First-principles data

cubic calcium zirconium oxide [Pm-3m] / HSE06 / volume per atom: 13.8 Å^3/atom; vs experiment: volume 12.99 Å³/atom (diffraction)
Au4In7Rh2Sn [Pm] / PET-OMat-S (machine-learned potential) / volume per atom: 23.0 Å^3/atom
ordered Ag2CdSi0.5Ge0.5S4 [Pm], biaxial ε∥ = -1%, (001) plane / HSE06 / calculated Eg: 2.08 eV
F5GeK2NaO [I4mm] / PBEsol / average electron effective mass: 0.57 m_e
MoWO6 [P4mm], -2.4% uniaxial strain along [110] / r2SCAN / cell parameter a: 5.225 angstrom / lattice parameter c: 4.084 angstrom / density ρ: 5.599 g/cc / average nearest-neighbor distance: 1.797 angstrom / smallest first-neighbour distance of molybdenum: 1.702 angstrom / longest Mo–neighbour distance in the first coordination sphere: 1.905 angstrom
BaSc2FeO6 [R-3] / r2SCAN / largest local spin magnetic moment μ_spin: 1.866 μB
HfSn2Te6 [C2/m], uniaxial strain ε = -0.5% along [001] / MS-B86bl (remark: doubtful) / density of states within about 0.2 eV of the Fermi energy: 0.473 states/eV per atom
In3Sb2Te [P6_3/mmc], in the Sc3Sb2Te lattice / PBEsol / calculated Eg: 0.00 eV
LaNiO3 [R-3c] / PBEsol / volume per atom: 10.9 Å^3/atom; vs experiment: volume 11.25 Å³/atom (diffraction)
Al2N3OTa [Immm] / BEEF-vdW / density of states within about 0.2 eV of the Fermi energy: 0.280 states/eV per atom
Sr2HfNbS6 [P4/mmm] / MACE-MPA-0 (machine-learned potential) / volume per atom: 24.0 Å^3/atom
C2H6Zn [P21/c], at 2 GPa / HSE06+D3 / (V − V0)/V0: -15.12 %
Ge3La [P6_3/mmc] / r2SCAN (remark: doubtful) / density of states within about 0.2 eV of the Fermi energy: 0.321 states/eV per atom
Cl6NbRb [C2/m] / PET-OMat-S (machine-learned potential) (remark: without LO-TO splitting) / ω_max(Γ): 348 cm⁻¹
Ba2NiP2 [I4/mmm] / PBEsol / degree of spin polarisation around EF: -14.39 % / largest local spin magnetic moment μ_spin: 0.451 μB
C20H12As4S4 [C2/c] / rVV10 / enthalpy of formation: 0.03 eV atom⁻¹